DFT results

compound; symmetry; system; experiment; theory; remark; result
CoB; Pnma; -0.8% isotropic strain within the (001) plane; -; r²SCAN; -; lowest optical phonon frequency at Γ (imaginary shown as negative) 209.8 cm-1
ordered AlAs0.5Sb0.5; P-4m2; +2.4% isotropic strain within the (001) plane; -; r²SCAN; -; "strain energy 9.097 meV per atom; avg. in-plane stress (+ = tension) 2.271 GPa"
ordered Ba0.25Sr0.75AgSb; C2/m; -; -; HSE06; -; computed band-gap energy 0.5 eV
CaCu2C2; Fddd; -; -; r2SCAN+SOC; -; DOS within ~0.2 eV of E_F 0.489 states/eV per atom
Sn5Si2C; P3m1; -; -; r²SCAN; without LO-TO splitting; ω_max(Γ) 688 cm-1
Sc2NiAl; P4/mmm; -; -; MS0; -; mean atomic volume 18 Å³ per atom
TaS2; R-3m; -1.6% uniaxial strain along [1-100]; unstrained TaS2 (2H, P63/mmc): highest zone-centre phonon 400 cm⁻¹ (Raman spectroscopy); LDA; without LO-TO splitting; ω_max(Γ) 386 cm-1
SrNi2As2; P-3m1; -; -; TM; -; mean atomic volume 19 Å³ per atom